monoclinic digallium trisulfide (Cc); HSE06; a-axis lattice constant 11.347 angstrom; unit cell dimension b 6.499 angstrom; unit cell dimension c 7.076 angstrom; lattice parameter β 121.17 °; vs measured: a = 11.117, b = 6.404, c = 7.03 Å (powder, X-ray diffraction, on the paper's own axes)
barium pentatitanate (BaTi5O11) (P2_1/c); HSEsol; theoretical band-gap energy 4.35 eV
cesium vanadium trioxide (CsVO3) (Pbcm); MS2; volume per atom 19.6 Å^3/atom; vs measured: volume = 19.11 Å³/atom (diffraction)
demicheleite-(Cl) (bismuth thiochloride); r2SCAN+D3; a-axis lattice constant 7.819 angstrom; unit cell dimension b 3.990 angstrom; unit cell dimension c 9.926 angstrom; vs measured: a = 7.7, b = 4, c = 9.87 Å (diffraction, on the paper's own axes)
Rb3Sb2Br9 (P-3m1); vdW-DF2; volume per atom 39.3 Å^3/atom; vs measured: volume = 37.89 Å³/atom (diffraction)
MgTe2O5 (Pbcn); PBE0; total (electronic + ionic) dielectric constant 14.0; vs measured: static permittivity = 10.5 (ceramic, at 5.3 GHz)
CsCl-type ScPt; HSE06; heat of formation -1.34 eV per atom; vs measured: formation enthalpy = -209.6 kJ/mol
C15 ZrCr2; r2SCAN; volume per atom 16.7 Å^3/atom; vs measured: volume = 15.65 Å³/atom (diffraction)
α-tellurium(IV) oxide; PBE+D3; volume per atom 14.9 Å^3/atom; vs measured: volume = 14.70 Å³/atom (diffraction)
NaGe3P3 (Pmc2_1); HSE06; a-axis lattice constant 3.624 angstrom; unit cell dimension b 8.465 angstrom; unit cell dimension c 10.459 angstrom; vs measured: a = 3.628, b = 8.407, c = 10.332 Å (93 K, diffraction, on the paper's own axes)
tetragonal titanium dodecaberyllide; AM05; net spin moment 0.00 μB/atom
chalcopyrite cadmium silicon diphosphide; revPBE (remark: the highest polar mode's); ω_TO(Γ) 451 cm-1
ZrSeS (P3m1); r2SCAN; volume per atom 25.4 Å^3/atom
RbCu2VS4 (Ama2); vdW-DF3-opt2; volume per atom 22.1 Å^3/atom; vs measured: volume = 22.71 Å³/atom (293 K, diffraction)
α-elemental tin (Fd-3m); r2SCANh; a-axis lattice constant 6.542 angstrom; vs measured: a = 6.47 Å (α, gray, diamond cubic, 291 K)
zinc-blende copper monobromide; r2SCAN; heat of formation -0.33 eV per atom; vs measured: formation enthalpy = -104.6 kJ/mol, or -0.5421 eV/atom (298 K)
CsYCdSe3 (Cmcm); HSEsol; volume per atom 30.8 Å^3/atom; vs measured: volume = 30.91 Å³/atom (153 K, diffraction)
pyrochlore LHO (Fd-3m); optB88-vdW; heat of formation -3.85 eV per atom
Cs2In2(Te4O10)(TeO3)2 (P-1), on the r2SCAN structure; an optimally tuned hybrid with spin-orbit coupling; theoretical min. direct gap 5.28 eV
monoclinic zirconium(IV) oxide; r2SCAN0, Reuss's bound, as under hydrostatic pressure; incompressibility 187 GPa; vs measured: bulk modulus = 159 GPa (powder, 298 K, synchrotron X-ray diffraction under hydrostatic pressure)
manganese selenophosphate (MnPSe3) (R-3); RPBE (remark: it relaxed far from the starting structure; in its own antiferromagnetic order); net spin moment 0.00 μB/atom
Nb3Au (Pm-3n); PBE0; Nb spin moment 0.18 μ_B
jeppeite (potassium hexatitanate); PBEsol; a-axis lattice constant 15.566 angstrom; unit cell dimension b 3.780 angstrom; unit cell dimension c 9.106 angstrom; lattice parameter β 99.77 °
spinel cobalt(II) chromite (Fd-3m); PBEsol; heat of formation -1.66 eV per atom; vs measured: formation enthalpy = -342.1 kcal/mol (298 K)
chalcopyrite CdGeAs2 (I-42d); r2SCANh; θ_D 276 K; vs measured: Debye temperature = 240.9 K (chalcopyrite, calorimetric, extrapolated to 0 K)
PbCuAsS3 (Pmn2_1); HSE06; total (electronic + ionic) dielectric constant 16.9; vs measured: static permittivity = 40 (seligmannite, 295 K, at 2 GHz)
orthorhombic lanthanum gallium oxide (Pnma); r2SCAN; high-frequency dielectric constant 4.62
defect stannite HgIn2Te4; HSEsol; G_iso 15.8 GPa; effective isotropic Young modulus Y 40.2 GPa; isotropic Poisson ratio ν 0.270; elastic constant C11 43.7 GPa; elastic constant C12 27.4 GPa; elastic constant C13 20.4 GPa; vs measured: C11 = 43.1 GPa (defect stannite, single crystal, 77 K or room temperature, ultrasonic pulse superposition), C12 = 25.4 GPa (defect stannite, single crystal, 77 K, ultrasonic), C13 = 21.8 GPa (defect stannite, single crystal, 77 K or room temperature, ultrasonic pulse superposition)
EuAuSb (P6_3/mmc); revPBE; heat of formation -0.87 eV per atom
chalcopyrite-type zinc silicon diphosphide; r2SCAN; volume per atom 18.9 Å^3/atom
perovskite YFO; r2SCAN; energy required to separate the solid into free neutral atoms 6.27 eV per atom
hexagonal close-packed zinc metal; LDA (remark: without LO-TO splitting); top zone-centre optical mode 170 cm-1; vs measured: highest zone-centre phonon = 4.57 THz (hcp, 80 K, Γ3+ mode)